formula & space group & system & theory & remark & result & observed \\
\hline
SrMg4Ge3 & P4/mmm & - & DFT (LDA) & - & atomic volume 21.8 A^3/atom & - \\
BeCd$_{5}$Te$_{6}$ & P3m1 & - & PET-OMat-S (machine-learned potential) & - & C44 12.49 GPa; polycrystalline Poisson's ratio ν (Hill average) 0.338; isotropic aggregate V$_{P}$ 3.163 km/s; speed of sound (shear waves, polycrystal) 1.564 km/s; Debye temperature Θ$_{D}$ from the average sound velocity 161.2 K & - \\
Zn$_{3}$CdSi$_{4}$As$_{6}$Sb$_{2}$ & P1 & - & SevenNet-0 (machine-learned potential) & - & G$_{Hill}$ 13.35 GPa; Hill-averaged Young's modulus 37.18 GPa; polycrystalline Poisson's ratio ν (Hill average) 0.392; isotropic aggregate V$_{P}$ 3.975 km/s; speed of sound (shear waves, polycrystal) 1.674 km/s; Debye temperature Θ$_{D}$ from the average sound velocity 194.7 K & - \\
Sr2Bi2O2Se3 & C2/m & -1.5% biaxial strain in the (001) plane & DFT-HSE06 & - & atomic volume 24.3 A^3/atom & unstrained Sr2Bi2O2Se3 (P21/c): volume = 24.33 Å³/atom (295 K, diffraction) \\
Ge$_{5}$Si$_{2}$ & R3m & under 6 GPa & DFT-r2SCAN & - & lattice constant a 3.875 Å; c 66.40 Å; density ρ 4.838 g cm⁻³; mean nearest-neighbor separation 2.361 Å; shortest Ge–neighbor distance in the first coordination shell 2.346 Å; d$_{max}$ from Ge to its first coordination shell 2.404 Å & - \\
BaSc$_{2}$B$_{2}$O$_{7}$ & Cmcm & - & DFT-HSE06 & - & atomic volume 13.7 A^3/atom & - \\
MgCd$_{2}$Zn$_{2}$O$_{5}$ & F222 & - & optB88-vdW & - & theoretical electronic band gap 0.59 eV & - \\
NbTiMoO$_{6}$ & P3m1 & - & r2SCAN+rVV10 & doubtful: it includes the strain energy of another functional's geometry & E$_{form}$ -2.42 eV/atom & - \\